Calculated properties

Crystal & Symmetry & System & Theory & Remark & Result & experiment \\
\hline
hexagonal PbRhO$_3$ (lead rhodium oxide) & P6$_3$/mmc, no. 194 & - & TPSS & - & near-Fermi-level density of states (DOS, window half-width ≈ 0.2 eV) 0.554 states/eV per atom & - \\
monoclinic BaCdTiSe$_4$ (barium cadmium titanium selenide) & P2$_1$/m, no. 11 & - & HSE06 & - & calculated bandgap 2.27 eV & - \\
tetragonal CaPt$_2$ZnGe (calcium platinum zinc germanide) & P4/nmm, no. 129 & - & PBEsol & - & min. optical phonon freq. at Γ (imag. as negative) 49.17 1/cm & - \\
trigonal BeMn$_2$Se$_2$Te & P3m1, no. 156 & - & HSE06 & not the ground state & average volume per atom 25.0 Å3/atom & - \\
orthorhombic Fe-Pt-Co compound FePt$_2$Co & Pmmm, no. 47 & - & r²SCAN & - & element-resolved orbital moment for the most magnetic element 0.068 μB; Poisson's ratio (Voigt–Reuss–Hill average) 0.354; aggregate compressional wave velocity V$_P$ 4.553 km s⁻¹; polycrystalline transverse sound velocity 2.165 km s⁻¹; θ$_D$^el 303.3 K & - \\
orthorhombic Fe-Pt-Pd compound Fe$_4$Pt$_3$Pd & Pmmm, no. 47 & - & r²SCAN & - & net magnetic moment μ 1.77 μB per atom & - \\
TaW7 & P4/mmm & - & r²SCAN & - & formation enthalpy -0.06 eV per atom & - \\
orthorhombic Pb$_2$CdS$_2$Se & Imm2, no. 44 & sheared by +1.5% between the [001] and [100] axes & PBEsol & - & conduction-band effective mass 0.17 m0 & - \\
rhombohedral TlYbO$_2$ (thallium ytterbium oxide) & R-3m, no. 166 & - & r²SCAN & - & average volume per atom 16.1 Å3/atom & - \\
Sr3Bi2S4Te2 & R-3m & - & HSE06+D3(BJ) & - & K$_0$ 49 GPa & - \\
Cs3RbOI2 & Immm & - & MACE-MPA-0 (machine-learned potential) & - & min. optical phonon freq. at Γ (imag. as negative) 31.67 1/cm & - \\
orthorhombic Au-Li compound Au$_4$Li$_3$ & Immm, no. 71 & - & HSEsol & - & calculated bandgap 0.00 eV & - \\
tetragonal TaCo$_4$Ge$_5$ (tantalum cobalt germanide) & P4/mmm, no. 123 & - & HISS & - & average volume per atom 12.9 Å3/atom & - \\
tetragonal Cu$_6$NbVTe$_8$ (copper niobium vanadium telluride) & P-4m2, no. 115 & - & MACE-MPA-0 (machine-learned potential) & - & average volume per atom 27.0 Å3/atom & - \\
orthorhombic Ca$_3$SiO & Imma, no. 74 & biaxial ε$_∥$ = -3%, (010) plane & HSE03 & - & calculated E$_g$^dir 0.155 eV & unstrained Ca3SiO (Imma): band gap 0.87 eV (powder, diffuse reflectance) \\
triclinic C$_{17}$H$_{13}$F$_3$O$_5$S & P-1, no. 2 & at 2 GPa & rVV10 & without LO-TO splitting & highest Γ-point phonon frequency 3187 1/cm & - \\